Calculated properties

With LDA, we obtain for Sn2Si5Ge7 in Imm2, No. 44 (Imm2 chemical order, 29% hetero-pairs) (remark: doubtful: it includes the strain energy of another functional's geometry) a formation energy of 0.05 eV per atom. Calculations on ordered HgBr0.5I0.5 in I4mm, No. 107 with PBEsol yield a formation energy of -0.45 eV per atom. With r2SCAN, we obtain for Zr2LaKO6 in Imm2, No. 44 (remark: doubtful: it includes the strain energy of another functional's geometry) a formation energy of -3.53 eV per atom. With PBE, we obtain for Nb2TaP3 in P-6m2, No. 187 a formation energy of -1.01 eV per atom. With MACE-MPA-0 (machine-learned potential), we obtain for Pd3Rh3SbBi5 in Cm, No. 8 a formation energy of -0.30 eV per atom. Calculations on ordered KSn0.5Ge0.5Cl3 in Pm, No. 6 with PET-MAD-S 1.6 (machine-learned potential) yield a formation energy of -1.55 eV per atom. Calculations on Al6PAs3Sb2 in P3m1, No. 156 with MACE-MPA-0 (machine-learned potential) yield a formation energy of -0.15 eV per atom. Calculations on ZrAl2BaO6 in Imm2, No. 44 with MACE-MPA-0 (machine-learned potential) yield a formation energy of -3.04 eV per atom. With r2SCAN, we obtain for NbZrHf2O8 in Pmm2, No. 25 (remark: doubtful: it includes the strain energy of another functional's geometry) a formation energy of -3.52 eV per atom. With PET-OMAD-S (machine-learned potential), we obtain for ordered CsSrCl1.5I1.5 in P-4m2, No. 115 a formation energy of -2.00 eV per atom. With LDA, we obtain for Zr2ScLiO6 in C2/m, No. 12 a formation energy of -3.50 eV per atom. With AM05, we obtain for Mn2PtFe in F-43m, No. 216 (remark: doubtful: it includes the strain energy of another functional's geometry) a formation energy of 0.08 eV per atom. With PBE, we obtain for IrPd3La2Si4 in P4mm, No. 99 a formation energy of -0.95 eV per atom. With SCAN, we obtain for orthorhombic PdS2 (remark: doubtful: it includes the strain energy of another functional's geometry) a formation energy of -0.38 eV per atom. In the lab, it shows a formation enthalpy of -81.2 kJ/mol (298 K). Calculations on BiTlOSe in P4/mmm, No. 123 with PBE yield a formation energy of -0.16 eV per atom. With PBEsol, we obtain for VSc4N5 in R-3m, No. 166 a formation energy of -1.91 eV per atom. Calculations on ScBi2BO6 in R3 with PBE yield a formation energy of -2.02 eV per atom. Calculations on B1 CdO with rSCAN yield a formation energy of -1.24 eV per atom. Experimentally, it has a formation enthalpy of -258.4 kJ/mol (298 K, Kubaschewski thermochemical tables). Calculations on SnHfSi2O8 in I-4m2, No. 119 with PBEsol yield a formation energy of -2.72 eV per atom. With PBEsol, we obtain for ordered W0.5Mo0.5 in Cmmm, No. 65 a formation energy of -0.01 eV per atom. Calculations on Ge9Si2C5 in Pm with vdW-DF-cx (remark: doubtful: it includes the strain energy of another functional's geometry) yield a formation energy of 0.61 eV per atom. Calculations on Ta2Se5 in Cmmm, No. 65 with PBE yield a formation energy of -0.38 eV per atom. Calculations on TaAlCa2O6 in P4/mmm, No. 123 with PBE (remark: doubtful: it includes the strain energy of another functional's geometry) yield a formation energy of -2.96 eV per atom. Calculations on PbGe3Se4 in Cm with r2SCAN (remark: doubtful: it includes the strain energy of another functional's geometry) yield a formation energy of -0.27 eV per atom. With PBE+U, we obtain for Co5MgF12 in Cmmm, No. 65 a formation energy of -2.62 eV per atom. Calculations on Si2CGe in R3m, No. 160 with LDA yield a formation energy of 0.33 eV per atom. With MACE-MPA-0 (machine-learned potential), we obtain for In2CaSe4 in I-42m, No. 121 a formation energy of -0.90 eV per atom. Calculations on HfGe3O8 in Immm, No. 71 with r2SCAN (remark: doubtful: it includes the strain energy of another functional's geometry) yield a formation energy of -2.28 eV per atom. With PET-MAD-S 1.6 (machine-learned potential), we obtain for AlIn2PSb2 in I-4m2, No. 119 a formation energy of -0.26 eV per atom. With r2SCAN+rVV10, we obtain for MoTaTi2Se8 in Pmm2, No. 25 (remark: doubtful: it includes the strain energy of another functional's geometry) a formation energy of -0.99 eV per atom. With LDA, we obtain for VNb2Ti2N5 in R3m, No. 160 a formation energy of -1.73 eV per atom. Calculations on Co3Ni2Si10 in C2/m with r2SCAN+rVV10 (remark: doubtful: it includes the strain energy of another functional's geometry) yield a formation energy of -0.45 eV per atom.